DFT results

magnetoplumbite-type CA6 by r²SCAN → V/N 9 A^3/atom
calcium manganese titanium oxide CaMn3Ti4O12 in Im-3, no. 204 by r²SCAN → V/N 11 A^3/atom
calcium silver telluride CaAg2Te2 in P-3m1, no. 164 by r²SCAN → V/N 28 A^3/atom
PrFe4As12 in Im-3 by r²SCAN → V/N 17 A^3/atom
Mg7In5 in C2/m by r²SCAN → V/N 23 A^3/atom
calcium indium fluoride CaIn2F4 in I4/mmm, no. 139 by rev-vdW-DF2 → V/N 18 A^3/atom
Pd-Ag-Au compound Pd2Ag5Au2 in P-1, no. 2 by r²SCAN → V/N 17 A^3/atom
SiClF3 (trifluorochlorosilane) in P21, no. 4 by r2SCAN+rVV10 → V/N 17 A^3/atom
sodium cobalt selenide Na2CoSe2 in Ibam, no. 72 by r²SCAN → V/N 23 A^3/atom
Ni4GeB in P21/m, no. 11 by r²SCAN → V/N 10 A^3/atom
Sm2Co2Ga in Immm by r²SCAN → V/N 20 A^3/atom
strontium phosphide SrP3 in C2/m, no. 12 by r2SCAN+rVV10 → V/N 22 A^3/atom
Ca3SiBr2 in C2/m, no. 12 by r2SCAN+rVV10 → V/N 29 A^3/atom
sodium iron titanium oxide NaFeTi3O8 in Cm, no. 8 by HSE06 → V/N 11 A^3/atom
vanadium gallium tin carbide V4GaSnC2 in P-6m2, no. 187 by r²SCAN → V/N 13 A^3/atom
CuCd2InSe4 in I-42m by r²SCAN → V/N 27 A^3/atom
potassium zinc arsenide KZnAs in P63/mmc, no. 194 by r²SCAN → V/N 26 A^3/atom [measured: volume 26.43 Å³/atom (diffraction)]
silver magnesium tin sulfide Ag2MgSnS4 in P-42m, no. 111 by r²SCAN → V/N 24 A^3/atom
GeVF5 in C2/c, no. 15 by r2SCAN+U → V/N 14 A^3/atom
Na2BaCuV2O8 in C2/c, no. 15 by r²SCAN → V/N 13 A^3/atom [measured: volume 13.44 Å³/atom (diffraction)]
Y-Co compound Y4Co in Fdd2, no. 43 by r²SCAN → V/N 29 A^3/atom
potassium zinc antimonide KZnSb in P63/mmc, no. 194 by r²SCAN → V/N 31 A^3/atom [measured: volume 31.24 Å³/atom (diffraction)]
Pr-Pd-Sn compound PrPdSn in Pnma, no. 62 by r²SCAN → V/N 24 A^3/atom [measured: volume 23.26 Å³/atom (diffraction)]
PbVO3 in P4mm by r²SCAN → V/N 14 A^3/atom [measured: volume 13.49 Å³/atom (293 K, diffraction)]